First-principles data

r²SCAN predicts that SmRuGe (space group Pnma) has a volume of 19 Å³/atom. Experiment gives it a volume of 19.11 Å³/atom (diffraction).

r2SCAN, from the optical spectrum gives BaMg3Zn2 (space group P6/mmm, #191) a plasma energy of the free electrons of 5.16 eV.

PBEsol with the coupling to phonons predicts that RhIrAl2 (space group Fm-3m, #225) has a Sommerfeld coefficient γ of 4.16 mJ/(mol K²).

r2SCAN+rVV10 gives KLiBeF4 (space group R3, #146) a calculated band gap of 7.7 eV.

r²SCAN predicts that alpha-manganese arsenide (space group P6_3/mmc, #194) has a volume of 17 Å³/atom. In the lab, MnAs (Pnma) shows a volume of 16.73 Å³/atom (diffraction).

r2SCAN+rVV10 predicts that LiYSe2 (space group R-3m, #166) (NSP calculation) has a density of 4.62 g/cm³ and a cohesive energy of 4.81 eV/atom.

HSE gives BaVO3F (space group Pnma, #62) a calculated band gap of 4.4 eV.

r²SCAN predicts that MoAgZn8 (space group P-3m1, #164) has a density of 8.31 g/cm³, an energy above competing phases of 59 meV/atom, a cohesive energy of 2.02 eV/atom and a states at Fermi level of 0.32 per eV per atom.